Formula  Space group  Case  Theory  Result  lab value
defect chalcopyrite zinc gallium sulfide  -  -  DFT (PBEsol)  atomic volume 21 A^3/atom  -
InBSb2  R3m  -  DFT (PBE)  atomic volume 27 A^3/atom  -
WPtTe4  -  two-dimensional (2D) nanosheet  MS2  electronic DOS in a window of about ±0.2 eV centered on the Fermi energy 0.768 states/eV per atom  -
cubic strontium titanium oxide  No. 221  -  SCAN  atomic volume 12 A^3/atom  volume = 11.85 Å³/atom (diffraction)